First-principles data

Within DFT (PBEsol), rhombohedral Sc₂SiSe (R3̄m, no. 166) (-1.5% uniaxial strain along [11-20]) is found to have a V/N of 19.7 Å3/atom.
Within DFT (PBEsol), trigonal TiInNaF₆ (P312, no. 149) is found to have a V/N of 16.9 Å3/atom.
trigonal Cd₂BaP₂ (P3̄m1, no. 164) was studied in DFT (PBEsol), where its V/N equals 24.8 Å3/atom.
triclinic ordered In₀.₅Ga₀.₅BAs₂ (P1, no. 1) (-0.75% biaxial strain in the (001) plane) was studied in DFT (PBEsol), where its V/N equals 18.8 Å3/atom.
MgAg2ZrSe4 (I-4) (+3.6% biaxial strain in the (001) plane) was studied in DFT (PBEsol), where its V/N equals 26.8 Å3/atom.
Within rigid-ion Morse (force field), cubic TiSrO₃ (Pm3̄m, no. 221) is found to have a V/N of 12.1 Å3/atom. In the lab, it shows a volume of 11.91 Å³/atom (diffraction).
Within DFT (PBEsol), rhombohedral VZr₃C₃N (R3m, no. 160) is found to have a V/N of 11.5 Å3/atom.
tetragonal ordered GeZnS₀.₅Te₁.₅ (P4/mmm, no. 123) was studied in DFT (r2SCAN), where its V/N equals 23.5 Å3/atom.